Computed values

C14 FeBe2 (P63/mmc) was studied in DFT-r2SCAN, where its principal component of the electric field gradient at the iron site equals -0.40 ×10²¹ V/m² and its asymmetry parameter of the electric field gradient at Fe equals 0.00. Within r²SCAN+U, Na2Cu7O2(SeO3)4Cl4 (P-1) is found to have a magnetic polarization J of 0.074 T. Within DFT-r2SCAN, NaMgPO4 (Pnma) is found to have a ⟨V_Bader⟩(Na) of 7.9 Å³, a ⟨V_Bader⟩(Mg) of 5.0 Å³, a ⟨V_Bader⟩(P) of 2.8 Å³ and a ⟨V_Bader⟩(O) of 15.5 Å³. Within DFT-r2SCAN, ScHf₃Pd₄ (Pm) is found to have a Sc-3d N(EF) per eV per Sc atom of 0.91, a Hf-5d N(EF) per eV per Hf atom of 1.08 and a Pd-4d N(EF) per eV per Pd atom of 0.13. Cm₂Ge₂O₇ (P1) was studied in DFT-r2SCAN, where its calculated Eg (direct) equals 3.29 eV. Within DFT-r2SCAN, Mg₆In₁₂Sn (R3̄m) is found to have a nearest-neighbour In–In distance of 2.92 angstrom, a Mg–Sn nearest-neighbor distance of 3.04 angstrom and a Mg–In nearest-neighbor distance of 3.06 angstrom. hexagonal K₃Sb was studied in r²SCAN+rVV10, where its average volume per atom equals 42.0 Å^3/atom. Measurements on K3Sb (P63/mmc) find a volume of 42.02 Å³/atom (diffraction). Within DFT-r2SCAN, Pt₈ZnB₂ (C2/m) is found to have a Pt-5d N(EF) per eV per Pt atom of 0.43, a Zn-3d N(EF) per eV per Zn atom of 0.011 and a B-2p N(EF) per eV per B atom of 0.16. Within r²SCAN+rVV10 shifted to the HSE06 gap, VSe₂ (P6̄m2) is found to have a refractive index extrapolated to infinite wavelength of 3.89, an electronic dielectric constant of 15.1, a RI at 589 nm of 4.12, a long-wavelength refractive-index anisotropy of 0.753, an optical birefringence at 589 nm of 0.603 and a lowest photon energy with direct absorption coefficient α_dir ≥ 1 μm⁻¹ of 0.89 eV. Co₇Pt (Fm3̄m) was studied in DFT-r2SCAN (remark: metallic, and in good metals electrons carry most of the heat), where its electronic thermal conductivity at room temperature from the Wiedemann–Franz law (PBEsol) equals 180 W/m·K, its bulk-to-shear modulus ratio equals 2.09, its vl equals 5.60 km s⁻¹, its shear wave velocity equals 3.03 km s⁻¹, its mean sound speed equals 3.38 km s⁻¹, its characteristic Debye temperature Θ equals 445 K and its minimum lattice thermal conductivity equals 1.3 W/m·K. Within DFT-r2SCAN, Ag₂PbAlF₈ (P1̄) is found to have an E_hull of 65 meV atom⁻¹, a cohesive energy of the solid of 4.01 eV per atom, a density of 5.87 g/cc and a formation enthalpy with spin-orbit coupling of -2.380 eV per atom. Within r²SCAN+rVV10, BaTiTe₃ (P6₃/mmc) is found to have a plasma frequency of 1.94 eV, a √⟨v_F²⟩ of 3.33 ×10⁵ m/s, a resistivity–mean free path product (ρλ) of 48.0 ×10⁻¹⁶ Ω m², a minimum unscreened plasma frequency of 1.50 eV, a largest principal value of ωp of 2.61 eV and a ρλ along the most favorable axis of 30.2 ×10⁻¹⁶ Ω m². Within r²SCAN+rVV10, C₈H₁₀O₃ (P2₁) is found to have a conduction-band density-of-states effective mass of 6.6 m_0, an effective DOS Nc (T = 300 K) of 4.3e+20 cm^-3, an energy offset of the second conduction band from the first of 0.00 eV, an effective hole mass of 5.0 m_0, a hole density-of-states effective mass of 4.1 m_0 and a Nv at room temperature of 2.1e+20 cm^-3. Within DFT-r2SCAN, LaRh₂Al₁₀ (Cmcm) is found to have a Rh–Al nearest-neighbor distance of 2.59 angstrom, a nearest-neighbour Al–Al distance of 2.64 angstrom and a La–Al nearest-neighbor distance of 3.21 angstrom. Within DFT-r2SCAN, Ti3NbPd2 (P4/mmm) is found to have a plasma frequency of 4.33 eV, a √⟨v_F²⟩ of 3.14 ×10⁵ m/s, a resistivity–mean free path product (ρλ) of 8.73 ×10⁻¹⁶ Ω m², a minimum unscreened plasma frequency of 3.56 eV, a largest principal value of ωp of 4.67 eV and a ρλ along the most favorable axis of 7.34 ×10⁻¹⁶ Ω m². Within DFT-r2SCAN, Na₃Sc₂PuSe₆ (C2/m) is found to have an abs(m_spin) on Pu (SOC) of 4.62 Bohr magnetons and a spin contribution to the total magnetic moment with SOC of 4.86 μB per formula unit.